PBE run on Hf4 N1 Zr4 [No. 156] finished: calculated band gap = 0.00 eV
r²SCAN+rVV10 run on Ba1 Hf2 Se4 [No. 10] finished: calculated band gap = 0.00 eV
r²SCAN run on Br1 O3 Tl1 [No. 160] finished: calculated band gap = 3.97 eV
HSE06 run on Ba2 O6 Pd1 Ti1 [No. 225] finished: calculated band gap = 2.18 eV
r²SCAN run on CsRb(N3)2 [P4/mcc] finished: calculated band gap = 4.74 eV
HSE06 run on F2 Mo1 O3 Rb2 [No. 6] finished: calculated band gap = 4.89 eV
r²SCAN run on H3 Na1 Pt1 [No. 221] finished: calculated band gap = 0.00 eV
HSE06 run on Co2 Cs1 S6 V1 [No. 8] finished: calculated band gap = 1.03 eV
HSE06 run on sulvanite-type Cu3TaS4 finished: calculated band gap = 2.97 eV [measured: band gap 2.75 eV (sulvanite)]
HSE06 with spin-orbit coupling run on defect chalcopyrite CdIn2Te4 finished: calculated band gap = 1.36 eV [measured: band gap 1.15 eV (293 K, indirect, unpolarized, optical absorption)]
BEEF-vdW run on Li2 O4 Si1 Sr1 [No. 152] finished: calculated band gap = 4.85 eV
r²SCAN run on Cs1 O2 Sb1 [No. 15] finished: calculated band gap = 2.75 eV
r²SCAN run on Al1 Ru2 Sb1 [No. 225] finished: calculated band gap = 0.00 eV
HSE06 run on RbCdSbTe3 [Cmc21] finished: calculated band gap = 0.93 eV
r²SCAN+rVV10 run on KTaN2 [R-3m] finished: calculated band gap = 1.41 eV [measured: KTaN2 (Pbca): band gap 2.5 eV (powder, diffuse reflectance)]
an optimally tuned hybrid with spin-orbit coupling run on IrSi3P3 [Cm] finished: calculated band gap = 1.78 eV [measured: smallest direct gap 1.8 eV (powder, diffuse reflectance)]